DFT results

| Crystal | Symmetry | Functional | Volume [Å³ per atom] | experimental value |
|---|---|---|---|---|
| Ca7Se6Cl2 | P4/mmm | r²SCAN+rVV10 | 26.5 | - |
| LiBC | P6̄m2 | DFT-PBE | 7.7 | - |
| Cs₃As₃P₄ | Cm | DFT-r2SCAN | 38.4 | - |
| CaGa₃N₃ | R3m | DFT-r2SCAN | 12.7 | - |
| Cs₃Ru₂I₉ | R3m | r²SCAN+rVV10 | 39.1 | - |
| KTl₅S₃ | C2/m | r²SCAN+rVV10 | 30.9 | - |
| FePt₅Si | P4/mmm | DFT-r2SCAN | 15.0 | - |
| PtSi₂O₆ | P1̄ | r²SCAN+rVV10 | 12.3 | - |
| As | R3m | r²SCAN+rVV10 | 22.7 | As (R-3m): volume = 21.52 Å³/atom (299 K, diffraction) |
| RbKAuAs | P2₁/m | r²SCAN+rVV10 | 30.2 | - |
| ZrH₃(BH₄) | P6₃mc | r²SCAN+D4 | 7.3 | - |
| Dy₄MoAl₇ | F4̄3m | DFT-r2SCAN | 20.0 | - |